Computed values

Task: estimate the DFT-LDA result for YPd2In in Fm-3m.
Answer: cell volume per atom 18.1 Å³ per atom

Q: What does PET-OMAD-S (machine-learned potential) give for B1 caesium hydride?
A: The cell volume per atom is 30.6 Å³ per atom.
In experiments on it, the volume is 32.40 Å³/atom (diffraction).

Task: estimate the EAM (force field) result for AlCu in P3m1.
Answer: cell volume per atom 14.4 Å³ per atom
When AlCu (C2/m) is measured, the volume is 14.03 Å³/atom (diffraction).

Q: What does DFT-LDA give for Sc2InN3 in Immm, no. 71?
A: The cell volume per atom is 11.4 Å³ per atom.

Q: What does r2SCAN meta-GGA give for hexagonal close-packed elemental magnesium?
A: The cell volume per atom is 22.4 Å³ per atom.
Experiment gives it a volume of 23.24 Å³/atom (diffraction).

Q: What does r2SCAN meta-GGA give for rock-salt RbBr in Fm-3m?
A: The cell volume per atom is 41.5 Å³ per atom.
Experiment gives it a volume of 40.65 Å³/atom (diffraction).

Q: What does SevenNet-l3i5 (machine-learned potential) give for L10 PdPt?
A: The cell volume per atom is 15.5 Å³ per atom.

Task: estimate the DFT (PBEsol) result for SrHg in Pm-3m, no. 221.
Answer: cell volume per atom 30.2 Å³ per atom
In the lab, SrHg (Pm-3m) shows a volume of 30.16 Å³/atom (diffraction).

Task: estimate the DFT (PBEsol) result for mercury difluoride (HgF2) in Fm-3m, no. 225.
Answer: cell volume per atom 14.2 Å³ per atom
As measured, it has a volume of 14.17 Å³/atom (diffraction).

Q: What does PET-OMAD-S (machine-learned potential) give for galena (lead monosulfide)?
A: The cell volume per atom is 25.7 Å³ per atom.
As measured, it has a volume of 25.98 Å³/atom (200 K, diffraction).

Task: estimate the r2SCAN meta-GGA result for B2 RuAl in Pm-3m.
Answer: cell volume per atom 13.3 Å³ per atom
As measured, RuAl (Pm-3m) has a volume of 13.39 Å³/atom (diffraction).

Q: What does DFT (PBEsol) give for ordered Mg0.25Zn0.75Te in P-43m, no. 215?
A: The cell volume per atom is 29.3 Å³ per atom.

Task: estimate the DFT (PBE) result for zinc blende gallium(III) antimonide in F-43m, no. 216.
Answer: cell volume per atom 30.0 Å³ per atom

Task: estimate the DFT-LDA result for Al2Pt in I4/mmm, no. 139.
Answer: cell volume per atom 14.7 Å³ per atom
In experiments on Al2Pt (Fm-3m), the volume is 17.20 Å³/atom (diffraction).

Task: estimate the r2SCAN meta-GGA result for Pt2Ga3 in P-3m1, no. 164.
Answer: cell volume per atom 16.4 Å³ per atom
Experimentally, it has a volume of 15.95 Å³/atom (diffraction).

Q: What does DFT (PBE) give for w-boron nitride?
A: The cell volume per atom is 6.0 Å³ per atom.
As measured, BN (F-43m) has a volume of 5.91 Å³/atom (diffraction).